According to PBE, TiFe3O6 (R3) has an E_f of -1.76 eV atom⁻¹.
At the PBEsol level, LN (LiNbO3) (No. 12) (at 12 gigapascals) shows a computed Eg^dir of 3.163 eV. In the lab, LiNbO3 (R3c) at ambient pressure shows a smallest direct gap of 3.8 eV (single crystal, optical absorption).
According to PET-OMat-S+D3(BJ) (machine-learned potential), ordered InSe0.75S0.25 (No. 160) has a frequency of the lowest Γ-point optical mode (negative values denote imaginary frequencies) of 14.74 1/cm.
At the PW91 level, a 2D slab of Bi3GaIn2S9 shows a computed Eg^dir of 1.499 eV.
According to GLLB-SC, thortveitite (scandium disilicate) (No. 12) has a hole effective mass mh* harmonically averaged over directions of 3.202 m0.
According to r²SCAN, chalcopyrite silver aluminum disulfide has a volumetric mass density of 3.902 g/cm3, a ⟨dNN⟩ of 2.333 Å, a unit cell dimension a of 5.723 Å, a cell parameter along the c axis of 10.34 Å and a mean distance between the aluminum site and the 4 closest atoms of 2.256 Å. In the lab, it shows a density of 3.94 g/cm³ (chalcopyrite) and a = 5.695, c = 10.26 Å.
According to r²SCAN, wurtzite beryllia (No. 186) has a volume per atom of 7.0 Å^3/atom. When it is measured, the volume is 6.90 Å³/atom (diffraction).
According to PBEsol, B1 lead sulphide (+3% strain applied along the [110] axis) has a volume per atom of 26.0 Å^3/atom. Measurements on unstrained PbS (Fm-3m) find a volume of 26.06 Å³/atom (250 K, diffraction).
At the PBEsol level, strontium diazenide (SrN2) (No. 139) (remark: without LO-TO splitting) shows an ω_max(Γ) of 1556 1/cm.
According to PBEsol, Ru5Ti3 (No. 229) has an electronic density of states near the Fermi level (within about 0.2 eV) of 0.943 states/eV per atom, a spin polarization near EF of -14.19 % and a highest spin magnetic moment among all atomic sites of 0.851 μ_B.
According to vdW-DF2, Ba2LaCu3O7 (Pmmm) (remark: doubtful) has an electronic density of states near the Fermi level (within about 0.4 eV) of 0.339 states/eV per atom.
According to r²SCAN, NaCl-type hafnium monocarbide has a bulk modulus K of 246 GPa. Measurements on it find a bulk modulus of 242 GPa (B1 NaCl, 298 K).